{"formula": "Ag₂GeSTe₂", "sg": "Cmc2₁, no. 36", "xc": "LAK", "volume per atom [A^3/atom]": 30}
{"formula": "HgCdSn₂Se₄", "sg": "P2/m, no. 10", "xc": "r2SCAN", "volume per atom [A^3/atom]": 26}
{"formula": "Zn2AuGaSe4", "sg": "Amm2", "xc": "MACE-MPA-0 (machine-learned potential)", "volume per atom [A^3/atom]": 25}
{"formula": "PbCs₂Br₄", "sg": "C2/m, no. 12", "xc": "PBEsol", "volume per atom [A^3/atom]": 39}
{"formula": "B3 beryllium telluride", "case": "uniaxially strained by -1.2% along [110]", "xc": "PET-MAD-S 1.6 (machine-learned potential)", "volume per atom [A^3/atom]": 22}
{"formula": "InAg₂Sc₃", "sg": "P4/mmm, no. 123", "xc": "r2SCAN", "volume per atom [A^3/atom]": 21}
{"formula": "Hg₄CdSe₂Te₃", "sg": "C2/m, no. 12", "case": "under 6 GPa", "xc": "PBEsol", "volume per atom [A^3/atom]": 24}
{"formula": "Al₂In₃P₃As₂", "sg": "R3m, no. 160", "case": "under 4 GPa", "xc": "r2SCAN", "volume per atom [A^3/atom]": 23}
{"formula": "Sn₅S₃SeTe", "sg": "R3m, no. 160", "xc": "r2SCAN", "volume per atom [A^3/atom]": 27}
{"formula": "Ge₆S₂SeTe₃", "sg": "Pmmm, no. 47", "xc": "PBEsol", "volume per atom [A^3/atom]": 23}
{"formula": "wurtzite indium arsenide", "case": "uniaxially strained by +1% along [0001]", "xc": "PET-MAD-S 1.6 (machine-learned potential)", "volume per atom [A^3/atom]": 29, "measured": "unstrained InAs (F-43m): volume 27.79 Å³/atom (diffraction)"}
{"formula": "antimony (Sb)", "sg": "C2/m, no. 12", "xc": "BEEF-vdW", "volume per atom [A^3/atom]": 34, "measured": "Sb (R-3m): volume 30.20 Å³/atom (diffraction)"}
{"formula": "PZT 50/50 (Pb₂ZrTiO₆)", "sg": "P4/mmm, no. 123", "xc": "r2SCAN", "volume per atom [A^3/atom]": 13}
{"formula": "Ag₂Pd₅Te", "sg": "I4mm, no. 107", "case": "uniaxially strained by +2.4% along [001]", "xc": "r2SCAN", "volume per atom [A^3/atom]": 17}
{"formula": "Al₂Zn₂Ti₂Hf", "sg": "C2/m, no. 12", "case": "(001)-plane biaxial strain: +1.5%", "xc": "PET-MAD-S 1.6 (machine-learned potential)", "volume per atom [A^3/atom]": 17}
{"formula": "Cd3Hg2Se4Te", "sg": "R3m", "xc": "r²SCAN+rVV10", "volume per atom [A^3/atom]": 30}